{"compound": "2H-Si", "expt.": "Si (Fd-3m): volume = 20.02 Å³/atom (diffraction)", "method": "modified Tersoff (force field)", "volume [Å³/atom]": 20.0}
{"compound": "O4 Si1 Ti1", "space_group": "F-43m, no. 216", "system": "at 6 GPa", "method": "GGA-PBEsol", "remark": "doubtful", "electron effective mass [m_e]": 3.28}
{"compound": "V6GaGe", "space_group": "Pm-3", "system": "+2% biaxial strain in the (001) plane", "method": "GGA-PBEsol", "density [g/cm³]": 6.910, "mean distance to the nearest neighbour [Å]": 2.389, "shortest distance from Ga to its first shell of neighbours [Å]": 2.633, "longest distance from Ga to its first shell of neighbours [Å]": 2.682, "strain normal to the (001) plane [%]": -2.212}
{"compound": "CuAu-ordered AlInAs2", "space_group": "P-4m2", "system": "+1.6% uniaxial strain along [110]", "method": "GW (G₀W₀@PBE)", "calculated band gap [eV]": 1.12}
{"compound": "ordered Ge0.9Si0.1", "space_group": "R3m, no. 160", "system": "-2% uniaxial strain along [11-20]", "method": "Tersoff (force field)", "volume [Å³/atom]": 22.1}
{"compound": "H4NBr phase IV", "method": "revPBE", "shear modulus (Hill average) [GPa]": 8.12, "Young's modulus (Hill average) [GPa]": 20.80, "elastic constant C11 [GPa]": 34.52, "elastic constant C12 [GPa]": 6.43, "elastic constant C44 [GPa]": 5.54}
{"compound": "ordered MnS0.5Te0.5", "space_group": "R-3m, no. 166", "method": "SCAN", "largest spin moment on one atom [μB]": 4.036}
{"compound": "beta-Zr2N2S", "expt.": "volume = 14.47 Å³/atom (diffraction)", "method": "GGA-PBEsol", "volume [Å³/atom]": 14.2}
{"compound": "rocksalt CsCl", "expt.": "CsCl (Pm-3m): highest zone-centre phonon = 101 cm⁻¹ (film, far-infrared transmission)", "method": "PBE+D3(BJ)", "remark": "without LO-TO splitting", "highest zone-center phonon [cm-1]": 99}
{"compound": "tin zirconium titanium oxide (Sn2ZrTiO6)", "space_group": "Pmm2, no. 25", "system": "+3% uniaxial strain along [010], other dimensions held", "method": "rev-vdW-DF2", "remark": "doubtful", "electron effective mass [m_e]": 0.55}
{"compound": "barium cobalt gallium oxide (Ba3CoGaO6)", "space_group": "R-3c, no. 167", "method": "r²SCAN", "magnetic moment [μB/atom]": 0.00}
{"compound": "sodium barium nitride (NaBa3N)", "space_group": "P63/mmc, no. 194", "system": "+4.5% shear strain between [0001] and [1-100]", "method": "GGA-PBEsol", "density of states within about 0.2 eV of the Fermi level [states/eV per atom]": 0.773, "energy relative to the unstrained cell [meV/atom]": 0.277, "shear stress [GPa]": 0.053}